Simulation summary

Calculations on CaSrF4 (space group P4/mmm) (-3% biaxial strain in the (001) plane) with DD-RSH-CAM yield a calculated energy gap of 13.14 eV.

With DFT-LDA, we obtain for Zr8C4S (space group P-4m2) a calculated energy gap of 0.00 eV.

Calculations on Gd2S2Te (space group I4/mmm) with DFT (PBEsol) yield a calculated energy gap of 0.37 eV.

With HSE06 hybrid DFT, we obtain for BaMg2P2O8 (space group P-3) (-3% biaxial strain in the (0001) plane, other dimensions held) a m_e* of 0.53 m_0.

Calculations on Hg5Cd2S4Se3 (space group R3m) with r2SCAN meta-GGA yield a mass density of 6.889 g/cc, an average nearest-neighbour interatomic distance of 2.593 Å, a unit-cell edge length a of 4.264 Å, a cell length c of 73.14 Å and an average distance from the Hg site to its 4 nearest neighbors of 2.610 Å.

Calculations on Pb2CdSnS4 (space group Cmmm) with rMS-RPBEl yield an onset of the high-absorption region (α ≥ 10/μm) of 1.617 eV, a reflectance R at λ = 589 nm of 46.63 %, a refractive index n (λ = 589 nm) of 4.616, an extinction coefficient at 589 nm of 1.749, a refractive index n (λ = 193 nm) of 1.072 and an extinction coefficient at 193 nm of 1.644.

Calculations on Al2In5N3As4 (space group R3m) with r2SCAN meta-GGA yield a volume of 20.9 Å^3/atom.

With HSE06 hybrid DFT, we obtain for CsCl-type MoTa (on the lattice of MoW) (remark: without LO-TO splitting) a highest-frequency Γ mode without LO–TO splitting of 253 cm-1.

With vdW-DF2, we obtain for Ni2FeRhO6 (space group R3) (R3 order with 50% unlike pairs) (remark: doubtful: it includes the strain energy of another functional's geometry) a formation energy of -1.16 eV/atom.

Calculations on CoRu7W2 (space group P3m1) (+4.5% shear strain between [1-100] and [0001]) with DFT (PBEsol) yield a magnetic moment of 0.04 Bohr magnetons per atom.

Calculations on ZrAl2PbO6 (space group Amm2) with DFT (PBEsol) yield a formation energy of -2.76 eV/atom.

Calculations on SnGe12Si (space group R3m) with DFT (PBEsol) yield a calculated energy gap of 0.00 eV.

Calculations on ZnHf4In5 (space group P4/mmm) with MACE-MPA-0 (machine-learned potential) yield a formation energy of -0.08 eV/atom.

Calculations on B2AsP (space group P-4m2) with MACE-MPA-0 (machine-learned potential) yield a K_0 of 166 GPa.

Calculations on BaSnZrTiO6 (space group P4mm) with r2SCAN meta-GGA yield a volume of 14.0 Å^3/atom.

Calculations on Mg2Pt3Fe (space group P4/mmm) with WC yield a magnetic moment of 0.61 Bohr magnetons per atom.

Calculations on TiSiO4 (space group P21) with GAM (remark: doubtful) yield a directionally averaged hole effective mass (harmonic mean) of 2.524 m_0.

With vdW-DF2, we obtain for Ni5Pt2Fe2Mn (space group P4mm) a magnetic moment of 1.22 Bohr magnetons per atom.

Calculations on IrLu3O (space group R-3c) with SevenNet-0 (machine-learned potential) (remark: without LO-TO splitting) yield a highest-frequency Γ mode without LO–TO splitting of 283 cm-1.

With PET-OMat-S (machine-learned potential), we obtain for Zn4Cd2S5Te (space group P3) (-3% biaxial strain in the (0001) plane) a volume of 22.5 Å^3/atom.

Calculations on GaZnHf4N2 (space group P-6m2) (+3% uniaxial strain along [11-20]) with BEEF-vdW yield an average DOS within approximately ±0.2 eV of the Fermi level of 0.307 states/eV per atom.

Calculations on Bi4SSe5 (space group C2/m) with DFT (PBEsol) yield a formation energy of -0.29 eV/atom.

Calculations on Fe2MnSi3 (space group Cmmm) (on the lattice of MnFe2Ge3) with r2SCAN+rVV10 yield a magnetic moment of 1.01 Bohr magnetons per atom.

Calculations on B5AlN4P2 (space group R3) (-1% biaxial strain in the (0001) plane) with AM05 yield a directionally averaged hole effective mass (harmonic mean) of 0.808 m_0.

Calculations on PdSiTe (space group Pca21) with SevenNet-l3i5 (machine-learned potential) yield a volume of 20.6 Å^3/atom.

With PBEsol+U, we obtain for CsRb2MnO4 (space group I-4) a largest local spin magnetic moment μ_spin of 1.879 μ_B.

Calculations on CdCa2O3 (space group Immm) with DFT (PBEsol) yield a m_e* of 0.34 m_0.

With HSE06 hybrid DFT, we obtain for SrBa3Ge2O6 (space group P-3m1) a calculated energy gap of 3.12 eV.

With DFT (PBEsol), we obtain for ZnMn3La2Ge4 (space group P-4m2) an average DOS within approximately ±0.2 eV of the Fermi level of 0.653 states/eV per atom, a spin polarization around the Fermi energy of -38.59 % and a largest local spin magnetic moment μ_spin of 3.169 μ_B.

Calculations on D022 Pd3Ta (space group I4/mmm) with EAM (force field) yield a volume of 15.7 Å^3/atom. Experiment gives Pd3Ta (I4/mmm) a volume of 15.01 Å³/atom (diffraction).

With DFT-LDA, we obtain for SrO2 (space group I4/mmm) (at 6 GPa) a m_e* of 0.54 m_0.

Calculations on YLuN2 (space group P-3m1) (at 12 GPa) with r2SCAN meta-GGA yield a ΔV/V of -5.841 %.